DFT results

Q: What does SevenNet-l3i5 (machine-learned potential) give for Sn2AuInNi2 (space group P-4m2)?
A: The bulk modulus is 93 GPa.

Task: estimate the PBEsol result for AlTiH6 (space group R-3) (in the CrAlH6 lattice).
Answer: lowest optical phonon at the zone centre (negative if imaginary) -357.2 cm⁻¹

Task: estimate the r2SCAN result for Nb2Mg2S7 (space group C2/m).
Answer: hole mass (harmonic mean over directions) 0.859 m_e

Task: estimate the r2SCAN result for CuAu-ordered silver indium diselenide (space group P-4m2).
Answer: volume 28 Å³/atom
When AgInSe2 (I-42d) is measured, the volume is 27.27 Å³/atom (diffraction).